Calculated properties

DFT-PBE predicts that WZrN (space group P3m1, trigonal) has a C13 of 167.7 GPa, a C33 of 414.0 GPa, a C44 of 104.7 GPa, a free-carrier plasma energy averaged over all directions of 4.865 eV, an in-plane Drude plasma frequency of 4.680 eV and a c-axis Drude plasma frequency of 5.215 eV. GFN1-xTB (tight binding) predicts that GeSi$_7$C$_8$ (space group P3m1, trigonal) has a C13 of 81.52 GPa, a C33 of 446.4 GPa, a C44 of 111.3 GPa, a Poisson's ratio from the Hill-averaged bulk and shear moduli of 0.229, an estimated Vickers hardness (empirical correlation) of 19.93 GPa and a polycrystalline P-wave velocity of 10.63 km s⁻¹. PBE+D3(BJ) gives Sn$_3$S$_2$Se$_4$ (space group R3, rhombohedral) a C13 of 16.36 GPa, a C33 of 30.85 GPa, a C44 of 10.84 GPa and a Poisson's ratio from the Hill-averaged bulk and shear moduli of 0.252. DFT-PBEsol gives Al3P2As (space group P3m1) a C13 of 43.71 GPa, a C33 of 157.7 GPa, a C44 of 38.37 GPa, a Poisson's ratio from the Hill-averaged bulk and shear moduli of 0.274, an estimated Vickers hardness (empirical correlation) of 6.584 GPa and a polycrystalline P-wave velocity of 7.022 km s⁻¹. DFT-PBEsol predicts that Ga6PAs5 (space group P3m1) has a C13 of 33.81 GPa, a C33 of 148.9 GPa, a C44 of 39.83 GPa, a Poisson's ratio from the Hill-averaged bulk and shear moduli of 0.242, an estimated Vickers hardness (empirical correlation) of 6.781 GPa and a polycrystalline P-wave velocity of 5.073 km s⁻¹. DFT-PBEsol gives HfTiCN (space group P4/mmm, tetragonal) a C13 of 109.3 GPa, a C33 of 662.9 GPa, a C44 of 187.0 GPa, a Poisson's ratio from the Hill-averaged bulk and shear moduli of 0.200, a polycrystalline P-wave velocity of 7.483 km s⁻¹ and a polycrystalline transverse sound velocity of 4.585 km s⁻¹. When HfTiCN (alloy, Fm-3m) is measured, the Poisson's ratio is 0.21 (sound velocity). DFT (LDA) predicts that Zn$_2$PI (space group P3m1, trigonal) has a C13 of 12.24 GPa, a C33 of 63.36 GPa, a C44 of 7.06 GPa, a Poisson's ratio from the Hill-averaged bulk and shear moduli of 0.323, a polycrystalline P-wave velocity of 3.644 km s⁻¹ and a polycrystalline transverse sound velocity of 1.865 km s⁻¹. DFT-PBEsol predicts that trigonal trimagnesium diarsenide has a C13 of 29.89 GPa, a C33 of 94.21 GPa, a C44 of 27.05 GPa, a Poisson's ratio from the Hill-averaged bulk and shear moduli of 0.302, a polycrystalline P-wave velocity of 5.094 km s⁻¹ and a polycrystalline transverse sound velocity of 2.713 km s⁻¹. DFT-PBE predicts that gamma titanium monoaluminide has a C13 of 84.25 GPa, a C33 of 170.3 GPa, a C44 of 112.2 GPa, a Poisson's ratio from the Hill-averaged bulk and shear moduli of 0.244, a polycrystalline P-wave velocity of 7.349 km s⁻¹ and a polycrystalline transverse sound velocity of 4.274 km s⁻¹. In the lab, TiAl (γ, P4/mmm) shows a Poisson's ratio of 0.238. DFT-PBEsol gives AlLuP$_2$ (space group P3m1, trigonal) a C13 of 55.96 GPa, a C33 of 106.2 GPa, a C44 of 3.88 GPa and a Poisson's ratio from the Hill-averaged bulk and shear moduli of 0.422. PBE+D3(BJ) predicts that Al$_2$SeS (space group P$\bar{6}$m2, hexagonal) has a C13 of 9.58 GPa, a C33 of 36.55 GPa and a C44 of 9.24 GPa. DFT-PBEsol predicts that ZrSi$_5$N$_8$ (space group R$\bar{3}$m, rhombohedral) has a C13 of 120.1 GPa, a C33 of 497.7 GPa, a C44 of 171.1 GPa, a Poisson's ratio from the Hill-averaged bulk and shear moduli of 0.216, a polycrystalline P-wave velocity of 10.66 km s⁻¹ and a polycrystalline transverse sound velocity of 6.416 km s⁻¹.